[PBEsol] monoclinic CaPb2O5 in C2/c: volume = 15.4 Å³ per atom
[PBE0] Ag2Li2TiS4 in I-42m, -1% uniaxial strain along [001]: calculated band gap = 3.62 eV
[PBEsol] trigonal RbLiRhF6 in P312 (remark: without LO-TO splitting): highest zone-center phonon frequency = 596 cm⁻¹
[HSE06] monoclinic Zr8Ir5RhPd2 in Cm, in the unit cell of Zr8Ir5RhCo2: density of states within about 0.4 eV of the Fermi level = 0.527 states/eV per atom
[PET-OMat-S (machine-learned potential)] monoclinic ordered Y2Ga0.5Al0.5N3 in C2/m: shear modulus (Hill average) = 55.31 GPa, Young's modulus (Hill average) = 148.6 GPa, Poisson's ratio (Hill average) = 0.344, longitudinal speed of sound in a polycrystal = 6.396 km/s, transverse speed of sound in a polycrystal = 3.122 km/s, elastic Debye temperature = 443.1 K
[r2SCAN+rVV10] rhombohedral Ge3Bi2Se6 in R3m: volume = 25.7 Å³ per atom
[HSE06] Pb3SnCd2Te6 in P-3m1, P-3m1 order with 17% unlike pairs: density = 7.520 g/cm³, mean distance to the nearest neighbour = 3.137 Å, lattice constant a = 4.494 Å, lattice constant c = 43.70 Å
[PBEsol] trigonal GaAl2Bi3 in P3m1, in the unit cell of GaAl2Sb3: elastic constant C44 = 19.00 GPa, Poisson's ratio (Hill average) = 0.350, longitudinal speed of sound in a polycrystal = 3.596 km/s, transverse speed of sound in a polycrystal = 1.726 km/s, elastic Debye temperature = 187.9 K
[LDA] CoPb8 in P-62m, on the lattice of CoIn8: density of states within about 0.2 eV of the Fermi level = 0.519 states/eV per atom
[r2SCAN] cubic YB6 in Pm-3m, uniaxial ε_[111] = +3%, ε⊥ = 0: mean distance to the nearest neighbour = 1.841 Å, shortest distance from B to its first shell of neighbours = 1.647 Å, longest distance from B to its first shell of neighbours = 1.759 Å
[r2SCAN] orthorhombic Sn in Cmcm, +1.5% isotropic strain within the (001) plane: volume = 38.9 Å³ per atom [expt.: unstrained Sn (I41/amd): volume 27.05 Å³/atom (diffraction)]
[r2SCAN] orthorhombic ScTe2 in Immm, uniaxial ε_[010] = +1.5%, ε⊥ = 0: calculated band gap = 0.00 eV